Simulation summary

Sc6Zr2O (C2/m) / r2SCAN / cell volume per atom: 21.3 Å3/atom
CaCuPtO4 (Imma), neutral platinum-site vacancy, 28-atom cell / LDA+U (remark: doubtful: the moment doesn't fit the electron count, so bands are partly filled on this k-mesh) / total magnetic moment per cell: 1.461 μ_B / largest single-site spin moment (m_max): 0.320 μ_B
Ga2Al2AsSb3 (Cm) / r2SCAN / calculated bandgap: 0.73 eV
In2Al2SSe3 (Pm) / PBEsol+D3(BJ) / direction-averaged hole mass m_h (harmonic mean): 0.292 m₀
In2GaAlAs4 (P-4m2), neutral Ga vacancy, 32-atom cell / HSE06 / calculated largest gap near E_F: 0.868 eV / calculated energy gap between occupied and unoccupied states: 0.000 eV
PbTiO3 (C2/m), (010) surface plane, 7.6 Å film / r2SCAN / EA: 2.46 eV
Rh2B (Pnnm), (001) surface plane, 9.4 Å film / PBEsol / vacuum work function: 5.13 eV
Fe6Co3PtNi2 (P4/mmm) / HSE06 / average DOS within approximately ±0.4 eV of the Fermi level: 0.283 states/eV per atom / spin polarisation near the Fermi level: -23.51 % / largest single-site spin moment (m_max): 3.364 μ_B
BaAg2Al2 (P4/nmm), (100) surface, 6.9 Å film / r2SCAN+SOC / vacuum work function: 3.16 eV
Sr2MgS2I2 (I4/mmm) / PBEsol / bulk elastic modulus: 39 GPa
wurtzite-derived Mg2PN3, arsenic substituting for nitrogen (next to 2 P), 1 in 18 / HSE06 / calculated largest gap near E_F: 3.777 eV / calculated energy gap between occupied and unoccupied states: 3.777 eV; vs lab value: undoped Mg2PN3 (Cmc21): band gap = 5.0 eV (powder, diffuse reflectance)
Th2Pd2In (P4/mbm), (100) surface plane, 3.9 Å film / PBEsol / E_surf: 1.61 J/m2
AgZn4 (C2/m) / r2SCAN+D4 / average DOS within approximately ±0.4 eV of the Fermi level: 0.265 states/eV per atom
monoclinic V6C5 (C2/m) / r2SCAN / formation energy from the elements: -0.71 eV atom⁻¹
Ti4PdPt3 (Fmm2) / PET-OMAD-S (machine-learned potential) / highest zone-center phonon frequency of the computed cell: 270.0 cm^-1 / alloy formation enthalpy from the Pmma parent compounds TiPt and TiPd: -5.462 meV per atom
Zr4TaC4 (I4/m) / r2SCAN / average DOS within approximately ±0.2 eV of the Fermi level: 0.454 states/eV per atom